Calculations on tetragonal B₂NP [I4̄2d] (ε_biax = -1.2% in the (001) plane) with SevenNet-l3i5 (machine-learned potential) yield a V/N of 8.4 Å³/atom.
Calculations on Ag2InGaTe4 [I-4] (at 4 GPa) with r2SCANh yield a V/N of 29.9 Å³/atom.
With PBEsol, we obtain for CsYHgSe3 [Cmcm] a V/N of 30.4 Å³/atom. Experiment gives it a volume of 30.65 Å³/atom (153 K, diffraction).
With N12, we obtain for orthorhombic sulfur(IV) oxide (SO₂) [Ima2] (remark: doubtful: it relaxed to a cell whose proportions differ from the given one's by over 8%) a V/N of 29.2 Å³/atom. Experimentally, SO2 (Aea2) has a volume of 18.45 Å³/atom (143 K, diffraction).
With LDA, we obtain for Si2Te [Cmcm] a V/N of 24.7 Å³/atom.
With r2SCAN, we obtain for trigonal InAl₂N₃ [P3̄m1] (+2% uniaxial deformation along [11̄00]) a V/N of 9.8 Å³/atom.
Calculations on trigonal La₃Te₂S [P3̄m1] (at 2 GPa) with r2SCAN+SOC yield a V/N of 30.3 Å³/atom.
Calculations on trigonal TaNb₃Mo₂C₃ [P3m1] with PET-MAD-S 1.6 (machine-learned potential) yield a V/N of 13.5 Å³/atom.
With SOGGA, we obtain for monoclinic AuAg₂ [C2/m] a V/N of 16.4 Å³/atom.
Calculations on cubic MgAuPdZn [F4̄3m] with WC yield a V/N of 15.4 Å³/atom.
Calculations on tetragonal Y₃Sc₂In₂N₇ [I4/mmm] with HSE06 yield a V/N of 13.1 Å³/atom.
With LDA, we obtain for GeS [P21/m] a V/N of 18.8 Å³/atom. Experimentally, GeS (Pnma) has a volume of 20.54 Å³/atom (diffraction).
Calculations on NaRbBi2S4 [C2] with SevenNet-0 (machine-learned potential) yield a V/N of 30.5 Å³/atom.
Calculations on orthorhombic Mg₃La₂Cu [Pmm2] with PBEsol yield a V/N of 25.0 Å³/atom.
Calculations on trigonal CsSiO₆I [P312] with r2SCAN yield a V/N of 15.9 Å³/atom.
Calculations on tetragonal ScSi₂NbO₈ [I4̄m2] with LDA yield a V/N of 10.2 Å³/atom.
Calculations on tetragonal Sr₂AgMg [P4/mmm] with MS2 yield a V/N of 32.8 Å³/atom.
With HSE06, we obtain for cubic cadmium(II) oxide (CdO) [Fm3̄m] (ε_biax = -2.25% in the (110) plane) a V/N of 12.7 Å³/atom. When unstrained CdO (Fm-3m) is measured, the volume is 12.94 Å³/atom (diffraction).
Calculations on chalcopyrite CuBS₂ with r2SCAN-L yield a V/N of 14.1 Å³/atom.
With r2SCAN+rVV10, we obtain for monoclinic tin monophosphide (SnP) [C2/m] a V/N of 25.4 Å³/atom.
With MACE-MPA-0 (machine-learned potential), we obtain for tetragonal RbKNb₂O₆ [I4mm] a V/N of 14.2 Å³/atom.
Calculations on trigonal KPdO₆Br [P312] with BEEF-vdW yield a V/N of 15.3 Å³/atom.
Calculations on tetragonal AgHf₂Ti [P4/mmm] with LDA yield a V/N of 18.3 Å³/atom.
Calculations on chalcopyrite zinc germanium nitride (ε_biax = -0.5% in the (001) plane) with LDA yield a V/N of 11.1 Å³/atom. In the lab, unstrained ZnGeN2 (Pna21) shows a volume of 11.40 Å³/atom (diffraction).
With BEEF-vdW, we obtain for cubic Ba₂LuPO₆ [Fm3̄m] a V/N of 13.0 Å³/atom.
Calculations on NiSb2 [Pnnm] with TM yield a V/N of 20.4 Å³/atom. As measured, it has a volume of 20.95 Å³/atom (diffraction).
Calculations on tetragonal calcium trisulfide (CaS₃) [P4̄2₁m] with optB88-vdW yield a V/N of 20.4 Å³/atom.
With r2SCAN+rVV10, we obtain for monoclinic ZrTaWMo [Pm] a V/N of 17.6 Å³/atom.
Calculations on Ba2MnZn2As2O2 [I4/mmm] (+0.5% biaxial strain in the (001) plane) with r2SCAN+rVV10 yield a V/N of 19.1 Å³/atom.
Calculations on orthorhombic Ba₂MgAu [Amm2] with PBEsol yield a V/N of 36.3 Å³/atom.
With PET-OMAD-S+D3(BJ) (machine-learned potential), we obtain for CdSe [R3m] a V/N of 27.3 Å³/atom. Experimentally, CdSe (P63mc) has a volume of 28.05 Å³/atom (diffraction).
Calculations on tetragonal YNiHgGe₂ [I4̄m2] (ε_biax = +1.5% in the (001) plane) with LDA yield a V/N of 17.9 Å³/atom.